Simulation summary

Within r²SCAN, Au in Fm-3m is found to have a density of states within about 0.2 eV of the Fermi energy of 0.271 states/eV per atom, a mean Fermi speed of 14.19 10⁵ m/s, a Voigt–Reuss–Hill shear modulus of 18.57 GPa, a polycrystalline Young's modulus (Hill) of 53.58 GPa, an elastic stiffness coefficient c<sub>11</sub> of 170.6 GPa and an elastic stiffness coefficient c<sub>12</sub> of 148.6 GPa. Measurements on it find a shear modulus of 27 GPa, a Young's modulus of 78 GPa (isotropic), a C11 of 192.44 GPa (single crystal, 296.5 K) and a C12 of 157 GPa (single crystal, 298 K, adiabatic).

copper gallium oxide (CuGaO<sub>2</sub>) in Cmmm, orthorhombic (initial structure: Cmmm, form 1) was studied in LDA (remark: doubtful), where its density of states within about 0.2 eV of the Fermi energy equals 0.265 states/eV per atom.